CaAu2Se2 (P-3m1) was studied in PBEsol, where its bulk elastic modulus equals 51 GPa.
In experiments on GaAlO3 (alloy, R-3c), the band gap is 6.45 eV (film, XPS energy-loss onset). rhombohedral GaAlO3 (R3c, #161) was studied in CAM-B3LYP+SOC, where its theoretical direct band gap equals 9.232 eV.